First-principles data

HSE06 predicts that Na2Al2As3 (space group P21/c, No. 14) (+1.2% equibiaxial strain in (010)) has an atomic volume of 23.2 Å³/atom. Experimentally, unstrained Na2Al2As3 (P21/c) has a volume of 22.70 Å³/atom (diffraction).

LDA gives Ga3AlNAs3 (space group P3m1, No. 156) an atomic volume of 19.3 Å³/atom.

rVV10 predicts that C6H12N2PdS4 (space group P-1, No. 2) (-3% equibiaxial strain in (100)) has an atomic volume of 10.9 Å³/atom.

r2SCAN predicts that In4Ge3 (space group R-3m) has an atomic volume of 24.5 Å³/atom.

PBEsol predicts that orthorhombic cesium lead bromide has an atomic volume of 36.7 Å³/atom. In the lab, it shows a volume of 39.66 Å³/atom (293 K, diffraction).

PBEsol gives Cs4PtO4 (space group C2/m, No. 12) an atomic volume of 23.5 Å³/atom.

PBEsol predicts that ordered Rb0.5K0.5Cu2Cl2I (space group Pm, No. 6) (+3% equibiaxial strain in (100)) has an atomic volume of 26.1 Å³/atom.

r2SCAN+SOC predicts that Nb3GaN (space group Cmcm, No. 63) has an atomic volume of 14.5 Å³/atom.